Simulation summary

[HSE06] Cu₂HfSi₂S₆ (space group C2): calculated energy gap = 1.98 eV
[r2SCAN] K4Mo14N21 (space group R3): bulk modulus = 134 GPa
[r2SCAN] molybdenum nickel zinc nitride (Mo₆NiZn₃N₂) (space group R32): ΔEf = -0.24 eV per atom
[r2SCAN] Y9Co8Ga2Al5 (space group Pm), neutral Y vacancy: net magnetic moment of the vacancy supercell relative to the pristine supercell = 0.89 Bohr magnetons
[r2SCAN] Nb₂Au₂Hg₇Pb₅S₄ (space group Pm): ΔEf = -0.34 eV per atom
[PBEsol] hafnium nitride (Hf₁₂N₁₃) (space group R3̄): average volume per atom = 11.7 Å^3/atom
[r2SCAN+rVV10] GeI₂ (germanium diiodide) (space group P6₃/m): bulk modulus = 6 GPa
[r2SCAN] Cu₃ZnGa₂Si₅AsP₁₂ (space group P1): calculated energy gap = 1.00 eV
[r2SCAN+rVV10] Pb₂SeF₂(0 0 1) surface (space group I4/mmm): ionisation energy = 5.11 eV
[r2SCAN] LuB2C2 (space group P4/mbm), (001) surface: specific surface energy = 1.73 J/m^2
[r2SCAN+rVV10] potassium gallium telluride (K₂Ga₇Te) (space group R3̄m): average volume per atom = 28.4 Å^3/atom
[r2SCAN+rVV10] TlCl₃ (thallium(III) chloride) (space group C2/m): bulk modulus = 15 GPa
[r2SCAN] La₃YSi₄O₁₄ (space group P1): shear elastic modulus = 46 GPa, Young's modulus = 121 GPa
[r2SCAN] PdAg2Se (space group Cmcm): average volume per atom = 18.5 Å^3/atom
[HSE06] LiAl7O2N6 (space group P2/m): calculated energy gap = 5.29 eV
[r2SCAN] intermetallic Ir₂Ga₃ (space group Immm), spin-unpolarized: ΔEf = -0.39 eV per atom
[r2SCAN+U] rubidium lead titanium oxide (Rb₁₆PbTi₁₅O₄₀) (space group Cm) (remark: the crystal is unstable): reaction energy for O₂ evolution = -0.46 eV per molecule
[the study of doping limits (r2SCAN, against HSE06's band edges)] SrMgPF (space group P4/nmm): p-type pinning energy relative to the VBM = 0.33 eV, n-type Fermi-level pinning position below the conduction band edge = -0.13 eV
[r2SCAN] tin oxide (Sn₅O₆) (space group P2₁/c): mass density = 5.77 g/cc, energy above the convex hull of competing phases = 27 meV/atom, cohesion energy = 4.53 eV per atom
[r2SCAN+rVV10] Ga₂Al₂GeSb₂Te (space group C2): magnetic moment = 0.00 Bohr magnetons per atom
[G0W0@r2SCAN, before the exciton] zinc beryllium selenide (ZnBe₄Se₅) (space group P2₁): calculated Eg (G0W0, no excitonic correction) = 4.67 eV
[r2SCAN] palladium aluminum silicide (Pd₂AlSi) (space group P2₁), (1 0 0)-oriented surface: specific surface energy = 1.07 J/m^2
[HSE06] osmium rhenium iodide (OsRe₂I₉) (space group P2₁/m): calculated minimum direct band gap = 1.10 eV, calculated Eg (with SOC) = 1.07 eV
[r2SCAN] Li₂CuPO₄ (space group Pmn2₁): bulk modulus = 89 GPa
[r2SCAN+U] Li3Ni2Al3O8 (space group C2/m): magnetic moment = 0.00 Bohr magnetons per atom
[LDA] platinum silver boride (Pt₃AgB) (space group P6̄2m): magnetic moment = 0.00 Bohr magnetons per atom
[r2SCAN] intermetallic NiIn₃ (space group P4₂/mnm): bulk modulus = 70 GPa
[PBEsol] KBa₇Sc₄Nb₄O₂₄(2 1 0) surface (space group P4̄3m): specific surface energy = 1.25 J/m^2
[HSE06] magnesium zinc oxide (MgZn₄O₅) (space group Pna2₁): calculated minimum direct band gap = 2.97 eV [observed: Zn0.8Mg0.2O (alloy, Fm-3m): smallest direct gap = 4.73 eV (film, abstract says band gap)]
[r2SCAN] NiCu2Be2 (space group I4/mmm), (001) surface (remark: on (001), next to Be and Cu): energy of dissociatively adsorbed H₂ with adjacent fragments, using the r²SCAN functional = -0.49 eV
[RPBE] YCuZn (space group Pnma), (101) surface: E_ads(N) from RPBE = -1.23 eV
[r2SCAN+rVV10] rock-salt yttrium antimonide(1 0 0) surface (space group Fm3̄m): workfunction = 4.12 eV